Computed values

[DFT-PBEsol] AlGa2Sb3 in I-4m2, +3.6% strain applied along the [100] axis: volume per atom = 29.3 Å³/atom
[DFT-PBEsol] BaN2Ti in P4/nmm: min. optical phonon freq. at Γ (imag. as negative) = 81.05 cm^-1
[DFT-PBEsol] AgBaNaS4Sn in I-4: bulk modulus B_0 = 40 GPa
[DFT (LDA)] B19 PdTi, +2.25% shear deformation between [001] and [100]: DOS near E_F (about ±0.2 eV) = 1.192 states/eV per atom, average band velocity magnitude at E_F = 2.910 10⁵ m/s
[r2SCAN+SOC] Al3CuPt2 in P4/mmm: volume per atom = 13.9 Å³/atom
[DFT-HSE06] HgK2Se4Sn in I-42m, biaxial ε_∥ = +1.5%, (001) plane: min. optical phonon freq. at Γ (imag. as negative) = 38.01 cm^-1
[DFT-r2SCAN] LaNaOS in P4/nmm: min. optical phonon freq. at Γ (imag. as negative) = 56.07 cm^-1, average ε_∞ = 4.505, isotropically averaged refractive index n(λ → ∞) = 2.122, optical anisotropy Δn (n_e − n_o) = -0.101
[DFT-PBEsol] LuNbO4 in Cmcm (remark: without LO-TO splitting): top zone-centre optical mode = 885 cm^-1
[SCAN+rVV10] CdSe3Zn2 in P3m1, at 3 GPa: volume per atom = 23.2 Å³/atom
[SevenNet-0 (machine-learned potential)] InMg5Si in P4/mmm: volume per atom = 22.4 Å³/atom
[HSE03] GaNi2Pd in P4/mmm (remark: doubtful: it relaxed to a cell whose proportions differ from the given one's by over 8%): net spin moment = 0.32 Bohr magnetons per atom
[PET-MAD-S 1.6 (machine-learned potential)] AgBa2CuGe6 in Amm2: volume per atom = 22.1 Å³/atom
[DFT-PBEsol] rock-salt BiSe: volume per atom = 27.8 Å³/atom; vs experimental value: volume 26.87 Å³/atom (diffraction)
[DFT-PBEsol] AsHSrZn in P3m1 (remark: doubtful): static dielectric constant κ = 17.3
[DFT-r2SCAN] F4PTl in C2 (remark: doubtful: two programs disagree under PBEsol): length of lattice vector a = 8.278 Å
[DFT-HSE06] AlNaO2 in I-42d: calculated minimum vertical band gap = 6.011 eV